compound & space group & system & theory & remark & result & experiment \\
\hline
Ga3Al5PAs7 & Pm, monoclinic & Cd atom occupying an Al lattice site (site 2 of 5), with 20% cadmium & DFT (r2SCAN) & - & computed largest energy gap near the Fermi level 1.557 eV; computed ε(lowest unoccupied) − ε(highest occupied) 0.000 eV & - \\
Cu2ZnSiS3Te & Cm, monoclinic & (010) facet, 3.8 Å slab & DFT (PBEsol) & - & surface energy γ 0.49 J/m^2 & - \\
pyrite-type iridium dioxide & - & Cd atom occupying an Ir lattice site, with 12.5% cadmium & DFT (PBEsol) & - & density of states within about 0.4 eV of the Fermi energy 0.597 states/eV per atom & - \\
Y8C3N & R-3m, rhombohedral & neutral Y-site vacancy (next to 2 C and 1 N), cell size N_atoms = 24 & DFT (r2SCAN) & - & mean outward displacement of first-shell atoms from the defect site 0.210 angstrom; displacement d_max of the most displaced host atom 0.234 angstrom & - \\
Zr2N2O & C2/m, monoclinic & - & r2SCAN+D3(BJ)-ATM & - & volume per atom 13.9 Å³ per atom & - \\
Na2CdGe2S6 & Cc & Au substituting for Cd, 1 in 4 & DFT (r2SCAN) & - & a 7.320 angstrom; lattice constant b 12.65 angstrom; c lattice constant 11.65 angstrom; ⟨d⟩ from the doped site to its 4 NNs 2.493 angstrom; ΔV_atom/V_atom -0.600 % & - \\
ZrAgAl & P6_3/mmc, hexagonal & Zn atom occupying an Al lattice site, 1 of 12 replaced & DFT (r2SCAN) & - & energy of substitution 0.40 eV & - \\
Z-phase NbCrN & - & (110) facet, 6.4 Å slab & mBEEF & - & computed energy gap 0.00 eV & - \\
α′-aluminium hydride & - & Ge atom occupying an Al lattice site (site 1 of 2), 1 of 18 replaced & hybrid DFT (HSE06) & - & computed largest energy gap near the Fermi level 2.757 eV; computed ε(lowest unoccupied) − ε(highest occupied) 0.000 eV & undoped AlH3 (R-3c): optical gap = 3.72 eV (powder, UV-vis diffuse reflectance absorption edge) \\
Ga2B5P6Sb & R3m, rhombohedral & neutral antisite Ga on the B sublattice (site 1 of 5), 42-atom simulation cell, with respect to the elemental phases & PET-OMAD-S (machine-learned potential) & - & defect formation energy -0.08 eV & - \\
L12 Pt3Sn & Pm-3m & Zn substituting for Pt, 1 in 24 & hybrid DFT (HSE06) & doubtful & energy of substitution -0.09 eV & - \\
Sc4Pd2NiZn & R-3m, rhombohedral & (11-20) facet, 11.5 Å slab & hybrid DFT (HSE06) & - & density of states within about 0.2 eV of the Fermi energy 0.598 states/eV per atom & - \\
TaTi3C4 & Cmmm, orthorhombic & - & hybrid DFT (HSE06) & - & density of states within about 0.4 eV of the Fermi energy 0.175 states/eV per atom & - \\
YAl & Cmcm, orthorhombic & (001) facet, 8.8 Å slab & rev-vdW-DF2 & doubtful: it includes the strain energy of another functional's geometry & surface energy γ 1.26 J/m^2 & - \\
Ti3WNi2 & P4/mmm, tetragonal & (110) facet, 6.6 Å slab & DFT (r2SCAN) & - & density of states within about 0.2 eV of the Fermi energy 1.230 states/eV per atom & - \\
ordered Zr0.625Ti0.375N & P4/mmm, tetragonal & Nb atom occupying a Zr lattice site (site 3 of 3), with 5% niobium & DFT (LDA) & - & density of states within about 0.4 eV of the Fermi energy 0.389 states/eV per atom & - \\
LiBaSb & P63/mmc & neutral Li vacancy, 24-atom cell, from the pure elements & DFT (r2SCAN) & doubtful: it includes the strain energy of another functional's geometry & defect formation energy 1.57 eV & - \\
Au2Zn3 & P-3m1 & - & r2SCAN+D3(BJ) & - & computed energy gap 0.00 eV & - \\
Mg7In2Ga2 & C2/m, monoclinic & Cd atom occupying an In lattice site, 1 of 6 replaced & hybrid DFT (HSE06) & doubtful: it includes the strain energy of another functional's geometry & energy of substitution 0.00 eV & - \\
Mg2ScSn & P4/mmm, tetragonal & Sb atom occupying a Sn lattice site, 1 of 8 replaced & DFT (r2SCAN) & - & a 4.356 angstrom; c lattice constant 4.562 angstrom; ⟨d⟩ from the doped site to its 12 NNs 3.148 angstrom; ΔV_atom/V_atom -0.008 % & - \\
chalcopyrite magnesium silicon arsenide & I-42d, tetragonal & Ge atom occupying a Si lattice site, 1 of 16 replaced & rMS-RPBEl & doubtful: it includes the strain energy of another functional's geometry & energy of substitution 0.18 eV & - \\
BSe & - & sheet & DFT (PBEsol) & - & ionisation energy 5.61 eV & - \\
SnSi3CGe3 & Pmm2, orthorhombic & P atom occupying a C lattice site, 1 of 4 replaced & hybrid DFT (HSE06) & - & density of states within about 0.4 eV of the Fermi energy 0.100 states/eV per atom & - \\
SrMg2H6 & P-31m, trigonal & - & DFT (LDA) & - & computed largest energy gap near the Fermi level 2.544 eV; computed ε(lowest unoccupied) − ε(highest occupied) 2.544 eV & - \\
Al5P2Sb3 & I-4m2 & (100) surface, 6.2 Å film & DFT (PBEsol) & - & WF 4.96 eV & - \\
CsRb4Br5 & I4/mmm & - & r2SCAN+SOC & - & computed E_g (direct) 4.628 eV & - \\
Ru5Ni & R32, rhombohedral & (10-10) facet, 8.0 Å slab & DFT (PBEsol) & - & surface energy γ 3.58 J/m^2 & - \\
RhPdCu6 & P4/mmm, tetragonal & neutral Pd-site vacancy, cell size N_atoms = 32 & r2SCAN+SOC & - & density of states within about 0.4 eV of the Fermi energy 0.642 states/eV per atom & - \\
rock-salt tantalum monocarbide & - & (001) facet, 8.9 Å slab & DFT (r2SCAN) & - & density of states within about 0.2 eV of the Fermi energy 0.274 states/eV per atom & - \\
SrGaP & Pnma, orthorhombic & As atom occupying a P lattice site, 1 of 8 replaced & r2SCAN+rVV10+SOC & doubtful: it includes the strain energy of another functional's geometry & energy of substitution 0.00 eV & - \\
CdZn2STe2 & I-4m2 & - & DFT (PBEsol) & - & Θ_D (elastic) 216.2 K & - \\
NiCu2Al & I-4m2, tetragonal & neutral antisite Al on the Ni sublattice, cell size N_atoms = 32 & DFT (PBEsol) & - & density of states within about 0.4 eV of the Fermi energy 0.403 states/eV per atom & - \\